[DFT-PBEsol] ZrTi5Co4Si6 in No. 38: E_f = -0.86 eV per atom
[DFT-r2SCAN] FeRh5Ga4 in P4/mmm: E_f = -0.64 eV per atom
[DFT-r2SCAN] monoclinic LaTaO4 in P21/c: E_f = -3.52 eV per atom
[DFT-r2SCAN] Lu3NiPd2Pb3 in No. 174: E_f = -0.63 eV per atom
[r2SCAN+rVV10] MgScNi in P-62m: E_f = -0.22 eV per atom
[DFT-r2SCAN] CsRb2Na15As6 in P31m: E_f = -0.51 eV per atom
[DFT-r2SCAN] LiTlSSe in No. 24: E_f = -0.76 eV per atom
[PET-OMAD-S (machine-learned potential)] Pt4SeS7 in Pm (remark: doubtful: it includes the strain energy of another functional's geometry): E_f = -0.42 eV per atom
[vdW-DF2] Hf2PtSe3Te3 in Cm, sheet, 1 layer (remark: doubtful: it includes the strain energy of another functional's geometry): E_f = -0.66 eV per atom
[PET-OMAD-S (machine-learned potential)] AlInB4SbAs5 in No. 8: E_f = 0.16 eV per atom
[DFT-HSE06] CoPt3Ni3 in No. 44: E_f = -0.30 eV per atom
[DFT-r2SCAN] VNi5 in No. 12: E_f = -0.13 eV per atom
[r2SCAN+SOC] NbWMo in I4mm: E_f = -0.08 eV per atom
[DFT-HSE06] Hf4Cu4Sn2Si2AsP3 in No. 42 (remark: doubtful: it includes the strain energy of another functional's geometry): E_f = -0.56 eV per atom
[DFT-r2SCAN] Cu3In in No. 139: E_f = 0.02 eV per atom
[DFT-PBEsol] PtPd3P in No. 12: E_f = -0.41 eV per atom
[DFT (LDA)] LaAlTa2O8 in No. 3 (remark: doubtful: it includes the strain energy of another functional's geometry): E_f = -3.31 eV per atom
[DFT (LDA)] Zr2SeTe3 in P-3m1 (remark: doubtful: it includes the strain energy of another functional's geometry): E_f = -0.97 eV per atom
[DFT-PBEsol] La3B2N4 in No. 71: E_f = -1.42 eV per atom
[WC] FeRh2Ge in No. 139 (remark: doubtful: it includes the strain energy of another functional's geometry): E_f = -0.32 eV per atom
[DFT (LDA)] HgPF6Br in No. 1, sheet, 1 layer (remark: doubtful: it includes the strain energy of another functional's geometry): E_f = -2.23 eV per atom
[optPBE-vdW] Y3Sc3RhPbSi in P-6: E_f = -0.62 eV per atom
[r2SCAN+rVV10] Sc5PtNi4 in No. 123: E_f = -0.64 eV per atom
[BEEF-vdW] Zr2PtGe2 in No. 127 (remark: doubtful: it includes the strain energy of another functional's geometry): E_f = -0.79 eV per atom
[DFT (LDA)] ScAsTe in P4/nmm (remark: doubtful: it includes the strain energy of another functional's geometry): E_f = -1.08 eV per atom
[AM05] Mg2CdZn5O8 in No. 6: E_f = -1.75 eV per atom
[DFT-PBEsol] double perovskite NaBa2O6I: E_f = -1.93 eV per atom
[rVV10] GaSF in No. 156, sheet, 1 layer: E_f = -1.41 eV per atom
[BEEF-vdW] BiSb2GaSe6 in No. 8 (remark: doubtful: it includes the strain energy of another functional's geometry): E_f = -0.32 eV per atom
[mBEEF] BaSrRhGe in No. 160 (remark: doubtful: it includes the strain energy of another functional's geometry): E_f = -0.58 eV per atom
[SevenNet-0 (machine-learned potential)] tetragonal SrHfO3 in I4/mcm: E_f = -3.43 eV per atom; vs experimental value: SrHfO3 (Pnma): formation enthalpy = -1784 kJ/mol, or -3.697 eV/atom (298 K, Kubaschewski's thermochemical tables)
[DFT-PBEsol] YPtPdIn in No. 216: E_f = -0.89 eV per atom